Within DFT-PBEsol, SnSi2 (I4/mmm, tetragonal) (remark: doubtful: it includes the strain energy of another functional's geometry) is found to have a formation energy per atom of 0.30 eV atom⁻¹.
Within PBE+D3(BJ), HfZrS4 (C2/m, monoclinic) (ε_biax = +1% in the (100) plane) is found to have a hole conductivity effective mass (directional harmonic mean) of 0.651 m_e, a strain-induced change in total energy of 2.070 meV per atom and a mean biaxial stress (tension positive) of 1.595 GPa.
NbCu (R-3m, rhombohedral) was studied in DFT-PBE, where its N(E) within ~0.2 eV of EF equals 0.894 states/eV per atom.
Within PET-OMAD-S (machine-learned potential), stannite-type copper zinc germanium sulfide is found to have a mean atomic volume of 18.2 Å³/atom.
dinickel germanide (P63/mmc, hexagonal) was studied in PW91, where its mean atomic volume equals 12.0 Å³/atom.
Within DFT (LDA), Cu2NI (I-4m2, tetragonal) (at p = 2 GPa) is found to have a lattice constant a of 3.524 Å, a lattice constant c of 11.84 Å, a ρ_calc of 6.053 g/cm³, a mean NN distance of 1.995 Å, a minimum distance from I to its nearest neighbors of 2.558 Å and a longest I bond length in the first coordination shell of 2.558 Å.
Zr2WVN4 (Cm) was studied in PET-OMAD-S (machine-learned potential), where its softest optical mode frequency at q = 0 (negative if unstable) equals 139.8 cm-1.
Within PW91, Zn3O2Te (Imm2, orthorhombic) is found to have a N(E) within ~0.2 eV of EF of 0.105 states/eV per atom.
W2Mo2SeTe7 (Pm, monoclinic) (-0.5% [010] uniaxial strain) was studied in HSE06@PBE, where its calculated Eg (direct) equals 1.297 eV.
When Na3Hg (α, Na3As type, P63/mmc) is measured, the density is 3.56 g/cm³ (307 K, X-ray density from lattice parameters). Within DFT-PBEsol, Na3Hg (Fm-3m, cubic) is found to have a lattice constant a of 7.586 Å, a ρ_calc of 4.101 g/cm³ and a mean NN distance of 3.285 Å.
Within PET-OMat-S (machine-learned potential), C4Si (R-3m) is found to have a mean atomic volume of 7.6 Å³/atom.
Within rev-vdW-DF2, Mg2Pb3S4Se (Imm2, orthorhombic) (remark: doubtful: it includes the strain energy of another functional's geometry) is found to have a formation energy per atom of -0.90 eV atom⁻¹.
When unstrained LiNbO3 (R3c) is measured, the band gap is 3.97 eV (optical absorption edge). Within GLLB-SC, ferroelectric lithium niobate (R3c, rhombohedral) (ε_biax = +3% in the (11-20) plane) is found to have a calculated electronic band gap of 5.81 eV.
WTi2SiO8 (Pm, monoclinic) was studied in DFT-PBEsol, where its formation energy per atom equals -2.72 eV atom⁻¹.
As measured, unstrained CdIn2Se4 (pseudocubic, P-42m) has a band gap of 1.61 eV (300 K, indirect, optical). pseudocubic cadmium indium selenide (under biaxial strain of +1% in the (001) plane, other dimensions fixed) was studied in HSE06@PBE, where its calculated electronic band gap equals 1.64 eV.
Within PET-OMAD-S (machine-learned potential), WC-type niobium nitride (P-6m2, hexagonal) (at p = 2.5 GPa) (remark: without LO-TO splitting) is found to have a top zone-centre optical mode of 549 cm-1.
yttrium tantalate (P-4m2, tetragonal) was studied in DFT-PBE, where its softest optical mode frequency at q = 0 (negative if unstable) equals -175.5 cm-1 and its relative permittivity εr (electronic contribution, averaged over directions) equals 5.815.
LuTiAl2O6 (P4/mmm) was studied in DFT-PBE, where its ρ_calc equals 6.384 g/cm³, its mean NN distance equals 1.974 Å, its lattice constant a equals 5.158 Å, its lattice constant c equals 3.645 Å and its mean distance between the titanium site and the 12 closest atoms equals 2.575 Å.
Within LAK, Hf3WO8 (C222, orthorhombic) (remark: doubtful: a missing or small moment may come from starting with too little spin, or none) is found to have a N(E) within ~0.4 eV of EF of 0.566 states/eV per atom.
Within PET-OMAD-S (machine-learned potential), cubic Ba2BiTaO6 (ε_biax = +0.8% in the (001) plane) is found to have a strain-induced change in total energy of 1.827 meV per atom and a mean biaxial stress (tension positive) of 2.280 GPa.
Within DFT-PBEsol, Pb2SnNbO6 (P4/mmm, tetragonal) is found to have a mean atomic volume of 13.5 Å³/atom.
Within PET-OMat-S (machine-learned potential), NiZnSe2 (R-3m, rhombohedral) (ε_biax = -1.6% in the (0001) plane) is found to have a strain-induced change in total energy of 3.265 meV per atom and a mean biaxial stress (tension positive) of -1.931 GPa.
Fe3SbO4F3 (R32) was studied in PBE+U, where its largest on-site spin moment equals 3.750 μ_B.
Zn2ZrTiO6 (R3, rhombohedral) was studied in SevenNet-0 (machine-learned potential), where its incompressibility equals 92 GPa.